First-principles data

Calculations on a neutral native bromine interstitial in tetragonal RbTlClBr in P4/mmm, no. 123 (calculated in a cell of 32 atoms) with r²SCAN yield a theoretical widest gap near the Fermi level of 2.659 eV and a theoretical gap between filled and empty levels of 0.000 eV.
Calculations on a (100)-oriented tetragonal K$_3$InBr$_4$ surface in I4/mmm, no. 139 (d$_{slab}$ = 16.3 Å) with GGA-PBEsol yield an ionization energy of 4.40 eV.
Calculations on cubic Zr$_4$AsN$_3$ in Pm-3m, no. 221 with PET-OMAD-S (machine-learned potential) yield a volume of 14.0 Å³/atom.
With GGA-PBEsol, we obtain for DyFe4Cu3O12 (dysprosium iron copper oxide) in Im-3 a lattice constant a of 7.087 Å. As measured, it has a = 7.314 Å (300 K, diffraction).
With r²SCAN, we obtain for a (101) film of RbIF (about 8 Å thick (on the ordered crystal's own axes), with Na for the outermost Rb) a theoretical band gap of 1.79 eV.
With r²SCAN, we obtain for gold-site copper in cubic TiCo$_4$Au in F-43m, no. 216 (1 out of 4) (remark: doubtful) a density of states within about 0.4 eV of the Fermi level of 0.949 states/eV per atom, a spin polarisation near the Fermi level of -52.91 % and a largest spin moment on one atom of 1.753 μB.
Calculations on nitrogen-site oxygen in monoclinic FeRhCo$_2$N in P2/m, no. 10 (1 out of 6) with r²SCAN yield a lattice constant a of 3.747 Å, a lattice constant b of 3.745 Å, a lattice constant c of 3.888 Å, a mean distance from the doped site to its 6 nearest neighbours of 1.937 Å and a change in volume per atom of 0.418 %.
Calculations on trigonal SrAu$_2$AgZn$_2$ in P-3m1, no. 164 with SevenNet-l3i5 (machine-learned potential) yield a shear modulus (Hill average) of 10.45 GPa, a Young's modulus (Hill average) of 29.57 GPa, an elastic constant C11 of 94.27 GPa, an elastic constant C12 of 72.18 GPa, an elastic constant C13 of 44.64 GPa and an elastic constant C33 of 55.13 GPa.
With r²SCAN, we obtain for B2 ScIr a volume of 16.6 Å³/atom. Measurements on ScIr (Pm-3m) find a volume of 16.48 Å³/atom (diffraction).
With MEAM (force field), we obtain for tetragonal FePd$_4$ in I4/m, no. 87 (remark: without LO-TO splitting) a top optical phonon of 185 cm-1.
With r2SCAN+rVV10, we obtain for chlorine-site iodine in cubic perovskite thallium manganese chloride (1 out of 18) a net spin moment of the cell of 0.000 μB and a largest spin moment on one atom of 4.513 μB.
Calculations on tetragonal HfTiIr$_2$Co$_2$Zn$_2$ in P-4m2, no. 115 with HISS yield a density of states within about 0.4 eV of the Fermi level of 0.094 states/eV per atom.